Computed values

Crystal  Symmetry  Case  Method  Volume [Å³ per atom]  measured
Li2PbSn  F-43m, #216  -  MS0  23.4  -
Li3Te4V  P-43m, #215  -  r²SCAN+SOC  35.6  -
Sc5FeTe4  I4/m  at 0.5 GPa  PBEsol  23.3  -
Cd3Se4Sn  I4/mmm, #139  under biaxial strain of -3% in the (001) plane  PET-MAD-S 1.6 (machine-learned potential)  23.0  -
C8H12Cl4N4O2V2  P-1, #2  pressure: 0.5 GPa  r²SCAN+rVV10  12.2  C8H12Cl4N4O2V2 (P-1) at ambient pressure: volume = 13.76 Å³/atom (120 K, diffraction)
FeGaHf4  P4/mcc, #124  -  HSE06  19.4  -
hexagonal NTa2  P-31m, #162  -  PET-MAD-S 1.6 (machine-learned potential)  13.3  -
IrMn3RhS8  Cm, #8  pressure: 4 GPa  HSE06  18.0  -